* MnTe (P6_3/mmc, no. 194), under biaxial strain of +1.5% in the (11-20) plane: PBE+rVV10L (remark: doubtful) density of states within about 0.2 eV of the Fermi level 0.309 states/eV per atom
* Cs2AuLuI6 (P4/mmm, no. 123): DFT (PBE) (remark: doubtful: the k-mesh, or the interpolation on it, may be too coarse) density of states within about 0.2 eV of the Fermi level 0.068 states/eV per atom
* Sn3Zn3As4 (P-42m), at 1 GPa: DFT (PBE) volume 26 Å³ per atom
* hcp Mg (P6_3/mmc, no. 194): DFT (PBE) density of states within about 0.2 eV of the Fermi level 0.375 states/eV per atom, mean Fermi velocity 10.18 10⁵ m/s
* 4H-Ge, under biaxial strain of +3% in the (0001) plane: DFT (PBEsol) energy relative to the unstrained cell 19.20 meV/atom, mean in-plane stress, positive in tension 4.265 GPa
* NiBi2 (C2/m), -2.4% biaxial strain in the (001) plane: DFT (PBE) volume 24 Å³ per atom
* VPtSSe3 (P3m1, no. 156): DFT-LDA density of states within about 0.2 eV of the Fermi level 0.476 states/eV per atom, spin polarisation near the Fermi level 76.16 %, largest spin moment on one atom 1.241 μB
* ZrSSe, two-dimensional structure, under an in-plane biaxial strain of +0.5%: DFT (PBEsol) (remark: doubtful) ionization energy 5.9 eV
* Sr2ZrRuO6 (I4/m): MS2 (remark: doubtful: it includes the strain energy of another functional's geometry) formation energy -2.8 eV per atom
* Zr2TiO6 (P-3m1, no. 164): MACE-MPA-0 (machine-learned potential) formation energy -3.3 eV per atom
* BAlP2 (P3m1, no. 156): PBEsol+D3(BJ) calculated band gap 0.2 eV
* NaYNi2F8 (I422, no. 97): PBE+U calculated gap between filled and empty bands at the mesh's k-points, which can be wider than the band gap (0 if under 0.1 eV) 4.31 eV
* TiCuAl4 (Amm2, no. 38): DFT-LDA calculated band gap 0.0 eV
* Bi2RuFeO6 (R3): DFT (PBE) density of states within about 0.2 eV of the Fermi level 0.578 states/eV per atom, spin polarisation near the Fermi level -23.90 %, largest spin moment on one atom 3.756 μB
* SiC (C2/m, no. 12): DFT (r2SCAN) volume 11 Å³ per atom; vs experiment: SiC (R3m): volume 10.34 Å³/atom (diffraction)
* KInP2S7 (C2, no. 5): DFT (PBEsol) calculated smallest direct gap 2.077 eV